Formula & Space group & Case & Theory & V/N [Å3/atom] & measured \\
\hline
Na2UO4 & I4/mmm & - & r²SCAN-L & 15.6 & Na2UO4 (Pccn): volume = 14.49 Å³/atom (diffraction) \\
Ca$_4$TeSeF$_4$ & Cmmm, no. 65 & - & r2SCAN & 18.5 & - \\
Cd$_5$MgSSe$_5$ & R3, no. 146 & - & WC & 27.1 & - \\
RbCa$_2$Cl$_5$ & Immm, no. 71 & at 6 GPa & r2SCAN & 23.4 & - \\
Au$_3$CuCl$_4$ & I-42m, no. 121 & - & r2SCAN & 24.4 & - \\
AgCd2InS4 & I-42m & - & r²SCAN+rVV10 & 24.6 & - \\
Mn4ZnGa3Ge4 & Amm2 & - & PBEsol & 14.4 & - \\
SbSBr & C2/m, no. 12 & at 2 GPa & LDA & 23.9 & SbSBr (Pnma) at ambient pressure: volume = 26.01 Å³/atom (diffraction) \\
MgZrFe4 & F-43m & - & EAM (force field) & 14.0 & - \\
Ta$_2$PtGa$_3$ & R-3m, no. 166 & - & PBEsol & 15.2 & - \\
B$_2$PAs & P-4m2, no. 115 & (100)-plane biaxial strain: +0.75% & PET-OMat-S (machine-learned potential) & 13.0 & - \\
CsTl$_2$NbSe$_4$ & I-42m, no. 121 & - & r2SCAN & 34.7 & - \\